## calcium manganate (R$\bar{3}$, no. 148)
PET-OMat-S (machine-learned potential) results
bulk elastic modulus: 127 GPa
experiment: CaMnO3 (orthorhombic perovskite, Pnma): bulk modulus = 154.4 GPa (powder, energy-dispersive XRD under pressure)

## LaPtAl$_{3}$ (I4mm, no. 107)
DFT (PBE) results
bulk elastic modulus: 92 GPa